Ge1 I4 Si3 Te4 [P1] | HSE06+D3(BJ) | calculated band gap: 1.47 eV
Ba2 Bi1 O6 Os1 [R3̄], at 6 GPa | WC (remark: not the ground state) | maximum local spin moment: 1.579 μ_B
MgZn3O4 [P-4m2] | r2SCAN | average volume per atom: 11.8 Å³ per atom
Mo1 Pt4 Zr1 [Pmmm] | PET-MAD-S 1.6 (machine-learned potential) | G_VRH: 94.35 GPa | E_Hill: 245.7 GPa | Hill-averaged Poisson ratio: 0.302 | polycrystalline longitudinal sound velocity: 4.472 km/s | polycrystalline transverse sound velocity: 2.381 km/s | Debye temperature ΘD from the average sound velocity: 313.7 K
wurtzite AlN [P63mc], +2.25% shear strain between [0001] and [11-20] | PBEsol (remark: without LO-TO splitting) | highest Γ-point phonon frequency: 715 cm-1; vs measured: AlN (F-43m): highest zone-centre phonon = 646 cm⁻¹ (film, infrared spectroscopic ellipsometry)
Mo1 O6 Ti1 V2 [R3] | revTPSS (remark: doubtful: it includes the strain energy of another functional's geometry) | ΔEf: -2.27 eV/atom
Ca1 Mg2 S2 Se1 [Immm] | PET-MAD-S 1.6 (machine-learned potential) | average volume per atom: 20.6 Å³ per atom
Br1 F2 Na1 [P6₃/mmc] | rSCAN | average volume per atom: 17.7 Å³ per atom
Mo1 S2 Te2 Ti1 [P3m1] | r2SCAN+D3(BJ) (remark: doubtful: the gap is so narrow that the bands may be crossed or inverted) | calculated lowest direct band-gap energy E_dir: 0.680 eV
Mo1 S3 Se1 W1 [P3m1], at 2 GPa | r2SCAN+D3(BJ) | lattice parameter a: 3.184 Å | lattice parameter c: 12.20 Å | D_calc: 7.052 g/cc | average nearest-neighbor distance: 2.419 Å | minimum distance from W to its nearest neighbors: 2.398 Å | distance from tungsten to the furthest atom in its first coordination sphere: 2.513 Å
Si5GeSn4 [I-4m2], at 8 GPa | TASK | calculated lowest direct band-gap energy E_dir: 0.635 eV
Ge5C [P3m1] | LDA | lowest zone-center optical phonon frequency (negative if imaginary): 60.70 cm-1
δ-Pd₂Al₃ [P3̄m1], under biaxial strain of +2% in the (112̄0) plane | PBEsol | average volume per atom: 16.1 Å³ per atom
Cd2 P4 Si1 Sn1 [I4̄] | r2SCAN+rVV10 | calculated lowest direct band-gap energy E_dir: 1.616 eV
Rb2CdCl2Br2 [I4/mmm] | r2SCAN | static relative permittivity: 7.9
Sr2CuO4 [I4/mmm], at 16 GPa | PBEsol+DMFT | largest lasting magnetic moment of any d shell in the paramagnetic regime: 0.052 μ_B | largest unscreened (instantaneous) d-shell local moment: 0.946 μ_B | mass enhancement factor: 1.095
Mg4 S1 Te3 [Cm], under biaxial strain of -1% in the (001) plane | PBEsol (remark: without LO-TO splitting) | highest Γ-point phonon frequency: 331 cm-1
HfNbVN3 [Cm] | PBEsol | bulk modulus B: 300 GPa
Cd1 N1 Ti2 [Cmcm] | r2SCAN | average volume per atom: 14.1 Å³ per atom
Br2 Cl4 In1 Li1 Na2 [P1] | r2SCAN+D4 (remark: doubtful: it includes the strain energy of another functional's geometry) | ΔEf: -1.78 eV/atom
Ba1 Bi2 Ca1 Zn1 [Cmc2₁] | HSE12 | calculated band gap: 0.59 eV
Ni1 Ta2 Ti3 [R3̄m] | PBEsol | average volume per atom: 15.7 Å³ per atom
Ag2In [Fd-3m] | LDA | average volume per atom: 18.6 Å³ per atom
Li1 Ni1 Zn5 [P4/mmm] | r2SCAN | average volume per atom: 14.2 Å³ per atom